First-principles data

| Formula | Symmetry | System | Functional | Result | experimental value |
|---|---|---|---|---|---|
| Ag32Zr8Se31S | Cm | - | HSEsol | cell volume per atom 25 Å^3/atom | - |
| alpha-SrCr₂O₄ | - | - | DFT-r2SCAN | shear modulus 62 GPa; Young's modulus 162 GPa | - |
| Fe11Co5 | P4/mmm | - | DFT-r2SCAN | maximum magnetic moment on an individual atom 2.92 Bohr magnetons; net magnetization 2.47 T; magnitude of the spin polarisation of the Fermi-level density of states 33 %; ferromagnetic stabilization energy relative to the lowest competing magnetic order 101 meV per magnetic atom | - |
| NaSb(PO₄)₂ | C2/m | neutral antimony vacancy (VSb) | r2SCAN+rVV10 | vacancy-induced change in total magnetic moment 1 Bohr magnetons | - |
| Sc2O3 | R-3 | - | DFT-r2SCAN | theoretical density 3.84 g/cm3; cohesive energy per atom 7.14 eV per atom | Sc2O3 (Ia-3): density 3.86 g/cm³ (calculated theoretical (pore-free) density), cohesive energy 7.07 eV per atom (heats of formation) |
| ZrTi₂VC₄(201) surface | Cmmm | sites: 2 | RPA, on RPBE's structures | CO adsorption energy E_ads calculated within the random-phase approximation (RPA) -0.62 eV | - |
| Y₄ThN₅ | I4/m | - | r2SCAN+rVV10 | ΔE_f -2.0 eV per atom | - |
| Sc₃CuGe₃(201̄) surface | C2/m | - | r2SCAN+rVV10 | workfunction 3.3 eV | - |
| NbMoO4 | Cmmm | (010) surface | HSE06, as a correction to r2SCAN+U+rVV10 | ionisation potential at the HSE06 level 5.20 eV; electron affinity (EA) from the HSE06 hybrid functional 4.34 eV | - |
| BaSrTa₂O₇ | Immm | - | r2SCAN+rVV10 | incompressibility 137 GPa | - |
| CsHgBrCl₂ | P4/mmm | - | DFT-r2SCAN | incompressibility 32 GPa | - |
| Ag₆ZnAl | P6̄m2 | - | DFT-r2SCAN | cell volume per atom 17 Å^3/atom | - |
| Sc₂AsS(101̄4) surface | R3̄m | - | DFT (LDA) | workfunction 3.6 eV | - |
| ordered Ca₂ZnGe₁.₂₅Si₀.₇₅O₇ | P1 | - | r2SCAN+rVV10 | ΔE_f -2.7 eV per atom | - |
| NaV3O7 | Pnma | - | DFT-r2SCAN | maximum magnetic moment on an individual atom 0.62 Bohr magnetons; net magnetization 0.00 T; ferromagnetic stabilization energy relative to the lowest competing magnetic order -7 meV per magnetic atom | - |
| ordered Zr₀.₅Ti₀.₅B₂(112̄4) surface | P6/mmm | - | r2SCAN+rVV10 | surface energy σ 3.5 J m-2 | - |
| Sr2GdTaO6 | P21/c | - | DFT-r2SCAN | incompressibility 146 GPa | - |
| MgCd₂Te₃ | Cc | - | rev-vdW-DF2 | ΔE_f -0.5 eV per atom | - |
| Ba₃Sc₄O₉(011̄5) surface | R3̄m | - | DFT-r2SCAN | surface energy σ 1.1 J m-2 | - |
| W₅FeB₁₈ | P3m1 | - | DFT-r2SCAN | ΔE_f -0.2 eV per atom | - |
| Li3BiBr6 | C2/m | - | r2SCAN+rVV10 | magnetic moment 0.0 Bohr magnetons per atom | - |
| Ca₇MgPt₂₄O₄₈ | Cmmm | - | DFT-r2SCAN | theoretical density 10.13 g/cm3; signed distance to the hull of all other phases (positive above) 1 meV per atom; cohesive energy per atom 4.84 eV per atom | - |
| CdHfN₂ | P3m1 | - | DFT-r2SCAN | shear modulus 64 GPa; Young's modulus 171 GPa | - |
| NbB | P6₃/mmc | - | DFT-r2SCAN | cell volume per atom 12 Å^3/atom | NbB (Cmcm): volume 11.39 Å³/atom (diffraction) |